crystal & symmetry & case & theory & remark & result & experimental value \\
\hline
(11$\bar{2}$0) Ni$_{3}$Co surface & #187 & 6.1 Å thick & HSEsol & doubtful: the cells may be in different spin or electronic states, so their differences needn't come from the stated change & magnetization M 1.1 μ_B/atom & - \\
(110) Ni$_{4}$CoFe surface & #25 & 8.0 Å thick & PBEsol & - & magnetization M 1.2 μ_B/atom & - \\
GaAu$_{2}$Sr & #194 & - & r2SCAN & - & V/N 24 Å^3/atom & - \\
NbSc$_{2}$B$_{6}$ & #191 & neutral Nb-on-Sc antisite (Nb$_{\mathrm{Sc}}$), 27-atom simulation cell, with respect to the elemental phases & r2SCAN & - & formation energy E$_{f}$ 0.0 eV & - \\
(010) AlIn$_{2}$As$_{2}$Sb surface & #8 & 8.6 Å thick & HSE06 & - & ionisation energy 5.3 eV & - \\
ordered Ge$_{1.5}$Si$_{1.5}$N$_{4}$ & #9 & - & PBEsol & - & computed largest spacing between adjacent energy levels near the Fermi level 3.229 eV; computed electronic gap between occupied and empty levels 3.229 eV & - \\
(010) VAgSrTe$_{3}$ surface & #11 & 8.4 Å thick & PBEsol+DMFT & - & max. long-lived d moment (PM state) 2.811 μ_B; largest unscreened (instantaneous) d-shell local moment 3.051 μ_B & - \\
AsP$_{3}$ & #146 & Sb substitutional on As (Sb$_{\mathrm{As}}$), substituted fraction x = 1/18 & r²SCAN0 & - & computed largest spacing between adjacent energy levels near the Fermi level 2.466 eV; computed electronic gap between occupied and empty levels 2.466 eV & - \\
YCu2Si2 & I4/mmm & (100) surface, 3.9 Å film & HSE06 & - & computed VBM–CBM gap 0.0 eV & - \\
(001) InPdCa$_{4}$ surface & #15 & 8.4 Å thick & r²SCAN+SOC & - & work function φ 2.9 eV & - \\
Al$_{2}$Co$_{2}$RhIrMn$_{2}$ & #115 & Ru substitutional on Ir (Ru$_{\mathrm{Ir}}$), substituted fraction x = 1/4 & r2SCAN & - & a-axis length 4.149 Å; c 5.860 Å; avg. dopant–NN distance (8 neighbors) 2.533 Å; change in cell volume per atom -0.266 % & - \\
RhCo3Ni2 & P3m1 & - & PBEsol & - & B$_{0}$ 241 GPa & - \\
Zn$_{2}$MgO$_{3}$ & #11 & Cd substitutional on Zn (Cd$_{\mathrm{Zn}}$) (site 2 of 2), substituted fraction x = 1/8 & HSE06 & doubtful: it includes the strain energy of another functional's geometry & ΔE$_{sub}$ 1.4 eV & - \\
(100) AlCu$_{2}$BS$_{4}$ surface & #82 & 12.7 Å thick & MS1 & doubtful: the cells may differ in a second way, such as a distortion that only some of them made, so their differences needn't come from the stated change & ionisation energy 5.8 eV & - \\
calcia & - & Ge substitutional on O (Ge$_{\mathrm{O}}$), 3.7% Ge doping & HSE06 & - & computed largest spacing between adjacent energy levels near the Fermi level 1.688 eV; computed electronic gap between occupied and empty levels 0.714 eV; net spin magnetisation per cell 2 μ_B; largest on-site spin moment 0.726 μ_B & undoped CaO (Fm-3m): band gap 6.9 eV (direct, from optical data) \\
AgCoTi$_{4}$ & #123 & neutral Ti vacancy (V$_{\mathrm{Ti}}$) (13-fold site), supercell size: 24 atoms & r2SCAN & - & average nearest-neighbor outward relaxation at the defect site -0.016 Å; max. displacement of host atoms 0.103 Å & - \\
ZrAuGa & F-43m & - & r²SCAN+SOC & - & conduction-band effective mass 0.48 m_0 & - \\
In$_{2}$Ba$_{4}$O & #11 & - & optPBE-vdW & - & density of electronic states g(E) within roughly 0.4 eV on either side of the Fermi level 0.813 states/eV per atom & - \\
NbAu2 & P6/mmm & - & PET-OMat-S (machine-learned potential) & - & V/N 17 Å^3/atom & volume 16.89 Å³/atom (diffraction) \\
(110) BiIn$_{2}$O$_{5}$ surface & #15 & 10.0 Å thick & HSEsol+SOC & doubtful: the cells may differ in a second way, such as a distortion that only some of them made, so their differences needn't come from the stated change & computed smallest direct gap 2.310 eV & - \\
H4MnPO5F & P-1 & neutral H vacancy (site 3 of 4), 24-atom cell & N12-SX & doubtful & computed largest spacing between adjacent energy levels near the Fermi level 2.366 eV & - \\
zinc(II) selenide & #166 & - & rVV10 & - & V/N 24 Å^3/atom & ZnSe (F-43m): volume 22.55 Å³/atom (diffraction) \\
B2 caesium hydride & - & - & r2SCAN & - & heat of formation -0.2 eV/atom & CsH (Fm-3m): formation enthalpy -54.18 kJ/mol (298 K) \\
(11$\bar{2}$0) VMgN$_{2}$ surface & #166 & 5.8 Å thick & HSE06 & doubtful & conduction band minimum below the vacuum level 3.0 eV & - \\
KLiRhF6 & P312 & - & LDA & - & largest on-site spin moment 0.679 μ_B & - \\
(10$\bar{1}$1) yttrium hypocarbide electride surface & - & 6.1 Å thick & PBEsol & - & work function φ 2.8 eV & Y2C (R-3m): work function 2.9 eV (polycrystal, photoelectron spectroscopy) \\
NbMoCr2C2 & P4mm & - & r2SCAN & - & density of electronic states g(E) within roughly 0.4 eV on either side of the Fermi level 0.618 states/eV per atom; shear modulus (VRH average) 161.4 GPa; VRH-averaged elastic modulus E 406.2 GPa; elastic stiffness constant C$_{11}$ 463.2 GPa; elastic stiffness constant C$_{12}$ 202.9 GPa; elastic stiffness constant C$_{13}$ 169.1 GPa & - \\
ordered PbSnSe$_{1.25}$S$_{0.25}$Te$_{0.5}$ & #42 & - & r2SCAN & - & theoretical density 6.974 g/cm^3; average nearest-neighbor distance 2.965 Å; a-axis length 8.692 Å; unit cell dimension b 12.35 Å; c 17.62 Å; mean bond length at the S site for 6-fold coordination 2.993 Å & - \\
NiHf$_{2}$P & #11 & - & optB88-vdW & - & computed VBM–CBM gap 0.0 eV & - \\
TiMo3 & P21/m & (010) surface, 4.4 Å film & PET-MAD-S 1.6 (machine-learned potential) & - & specific surface energy 2.8 J m-2 & - \\
Ta$_{2}$CN & #164 & - & r2SCAN & - & density of electronic states g(E) within roughly 0.4 eV on either side of the Fermi level 0.419 states/eV per atom & - \\
Hf3Ta2NbC6 & P3m1 & Ti substituting for Hf (site 2 of 3), 1 in 9 & HSE06 & - & density of electronic states g(E) within roughly 0.4 eV on either side of the Fermi level 0.202 states/eV per atom & - \\